Calculated properties

According to SevenNet-l3i5+D3(BJ) (machine-learned potential), BiSbO4 in Cmmm has a lowest optical phonon at the zone centre (negative if imaginary) of 76.13 cm⁻¹.
According to PET-OMat-S (machine-learned potential), ordered PtGe0.25Si0.75 in R3m, rhombohedral has a lowest optical phonon at the zone centre (negative if imaginary) of -55.81 cm⁻¹.
At the MACE-MPA-0 (machine-learned potential) level, Pb2NbSnSe6 in P4/mmm shows a lowest optical phonon at the zone centre (negative if imaginary) of -110.2 cm⁻¹.
At the MACE-MPA-0 (machine-learned potential) level, FeCr3O6 in R3, rhombohedral shows a lowest optical phonon at the zone centre (negative if imaginary) of 137.9 cm⁻¹.
At the PET-OMat-S (machine-learned potential) level, PdPt3 in Pm-3m shows a lowest optical phonon at the zone centre (negative if imaginary) of 114.2 cm⁻¹.
According to MACE-MPA-0+D3(BJ) (machine-learned potential), Li2GeS3 in Cmc2_1, orthorhombic has a lowest optical phonon at the zone centre (negative if imaginary) of 68.03 cm⁻¹.
At the PET-MAD-S 1.6 (machine-learned potential) level, InGa3Al2Sb6 in Cm shows a lowest optical phonon at the zone centre (negative if imaginary) of 37.14 cm⁻¹.
According to DFT (PBEsol), Cu4ICl3 in P-43m (-2% biaxial strain in the (111) plane) has a lowest optical phonon at the zone centre (negative if imaginary) of 26.63 cm⁻¹.
At the PET-MAD-S 1.6+D3(BJ) (machine-learned potential) level, ordered BiSbSe1.5Te1.5 in Cm, monoclinic (at 1.5 GPa) shows a lowest optical phonon at the zone centre (negative if imaginary) of 34.88 cm⁻¹.
According to MACE-MPA-0+D3(BJ) (machine-learned potential), tetragonal TiBaO3 (+2% biaxial strain in the (110) plane) has a lowest optical phonon at the zone centre (negative if imaginary) of -171.4 cm⁻¹.
According to PBE+D3(BJ), ice VIII (H2O) in I41/amd (+0.5% biaxial strain in the (001) plane) has a lowest optical phonon at the zone centre (negative if imaginary) of 186.7 cm⁻¹ and a mean electronic relative permittivity of 2.436. When unstrained H2O (ice I, P63/mmc) is measured, the electronic permittivity is 1.72 (243 K, square of optical refractive index).
According to DFT (PBE), FeAl in Pm-3m (+1.6% biaxial strain in the (001) plane) has a lowest optical phonon at the zone centre (negative if imaginary) of 332.7 cm⁻¹.
According to MACE-MPA-0 (machine-learned potential), ordered Sn0.5Ge0.5Se in Cm, monoclinic (remark: doubtful) has a lowest optical phonon at the zone centre (negative if imaginary) of 22.58 cm⁻¹.
According to MACE-MPA-0 (machine-learned potential), GaBP2 in R3m, rhombohedral (+1% uniaxial strain along [0001], other dimensions held) has a lowest optical phonon at the zone centre (negative if imaginary) of 119.5 cm⁻¹.
According to GFN1-xTB (tight binding), hexagonal close-packed Ag has a lowest optical phonon at the zone centre (negative if imaginary) of 65.78 cm⁻¹.
According to PET-OMAD-S (machine-learned potential), Na6PBi in P-6m2, hexagonal (+2.25% biaxial strain in the (0001) plane) has a lowest optical phonon at the zone centre (negative if imaginary) of 52.41 cm⁻¹.
According to PET-MAD-S 1.6 (machine-learned potential), rutile WO2 in P4_2/mnm, tetragonal has a lowest optical phonon at the zone centre (negative if imaginary) of 145.4 cm⁻¹.
At the MACE-MPA-0 (machine-learned potential) level, LiTlSnAs2 in P-4m2 shows a lowest optical phonon at the zone centre (negative if imaginary) of 41.54 cm⁻¹.
At the PET-OMat-S (machine-learned potential) level, MgGeN2 in P3m1, trigonal (at 6 GPa) shows a lowest optical phonon at the zone centre (negative if imaginary) of 141.0 cm⁻¹.
At the DFT (PBE) level, Sn3TiO8 in I-42m, tetragonal shows a lowest optical phonon at the zone centre (negative if imaginary) of -99.16 cm⁻¹, a mean electronic relative permittivity of 5.798 and a long-wavelength refractive index (mean over directions) of 2.408.
According to PBE+D3(BJ), BiI3 in P-31m, trigonal has a lowest optical phonon at the zone centre (negative if imaginary) of 34.02 cm⁻¹, a mean electronic relative permittivity of 6.823, a long-wavelength refractive index (mean over directions) of 2.612 and a birefringence (extraordinary less ordinary index) of -0.335. In experiments on BiI3 (R-3), the electronic permittivity is 6.4 (along c), the refractive index is 3.13 (single crystal, at 1000 nm) and the size of the birefringence is 0.22 (single crystal, at 1200 nm, 295 K, uniaxial negative).
At the rigid-ion Morse (force field) level, Si2GeO6 in C2, monoclinic (-0.8% biaxial strain in the (010) plane) shows a lowest optical phonon at the zone centre (negative if imaginary) of 143.7 cm⁻¹.
At the DFT (r2SCAN) level, ordered Cd0.5Zn0.5Te in P-4m2, tetragonal (-2.4% biaxial strain in the (110) plane) shows a lowest optical phonon at the zone centre (negative if imaginary) of 42.89 cm⁻¹.
At the DFT (PBEsol) level, PbSnSeTe in R3m (-1.2% biaxial strain in the (0001) plane) shows a lowest optical phonon at the zone centre (negative if imaginary) of 44.34 cm⁻¹.